N12 run on Pb6SSe4Te in P3m1, biaxially strained by +1.2% in the (0001) plane finished: V/N = 29.6 Å^3/atom
BEEF-vdW run on LaYCu2Si2 in P-3m1 finished: V/N = 20.1 Å^3/atom
r2SCAN meta-GGA run on C3Ru2Ta2 in C2/m finished: density of electronic states g(E) within roughly 0.2 eV on either side of the Fermi level = 0.340 states/eV per atom, G_Hill = 122.1 GPa, E_VRH = 315.2 GPa, νH = 0.290, longitudinal wave velocity of the polycrystalline aggregate = 5.856 km/s, transverse acoustic velocity vT in polycrystalline form = 3.182 km/s
AM05 run on Co2Ga2Y in I4/mmm finished: density of electronic states g(E) within roughly 0.2 eV on either side of the Fermi level = 0.567 states/eV per atom
rMS-RPBEl run on ZrTaPt8 in Cmmm (remark: doubtful: it includes the strain energy of another functional's geometry) finished: E_form = -0.36 eV per atom
SevenNet-0 (machine-learned potential) run on Y5Sn3 in P63/mcm finished: E_form = -0.78 eV per atom [experimental value: formation enthalpy = -582.4 kJ/mol, or -0.7545 eV/atom (calorimetry)]
r2SCAN meta-GGA run on CaCu2LaSi4 in Amm2 finished: V/N = 18.2 Å^3/atom
r2SCAN meta-GGA run on Ge3MoV4 in I4/mcm finished: density of electronic states g(E) within roughly 0.4 eV on either side of the Fermi level = 0.675 states/eV per atom, G_Hill = 113.1 GPa, E_VRH = 284.6 GPa, elastic constant C11 = 397.0 GPa, elastic constant C12 = 111.7 GPa, elastic constant C13 = 101.8 GPa
r2SCAN meta-GGA run on B2Ga2Ru3 in Cmmm, +3.6% uniaxial deformation along [001], cell otherwise fixed finished: average nearest-neighbor distance = 2.266 angstrom, d_min(Ru–first shell) = 2.291 angstrom, longest Ru–X distance (X = first-shell neighbor) = 2.577 angstrom
LAK run on Pt2Si2TiW in P2_1/m finished: density of electronic states g(E) within roughly 0.4 eV on either side of the Fermi level = 0.519 states/eV per atom
r2SCAN meta-GGA run on BeCdHgTe3 in Cm finished: bulk elastic modulus = 45 GPa
DFT (PBEsol) run on Fe2Co3Ge in P-3m1 finished: total magnetic moment per atom = 1.61 μB per atom
r2SCAN meta-GGA run on C2CoMn in Amm2, under 6 GPa pressure finished: V/N = 8.8 Å^3/atom
DFT (PBEsol) run on Sb8Ti3Y5 in R-3m finished: E_form = -0.84 eV per atom
r²SCAN+rVV10 run on InMnPSr in P4/nmm finished: density of electronic states g(E) within roughly 0.2 eV on either side of the Fermi level = 0.558 states/eV per atom, spin polarization around the Fermi energy = -27.64 %, maximum site-projected spin moment = 3.989 μ_B
rVV10 run on C3S8 in P-1, at 1 GPa finished: V/N = 19.4 Å^3/atom [experimental value: C3S8 (P-1) at ambient pressure: volume = 20.98 Å³/atom (diffraction)]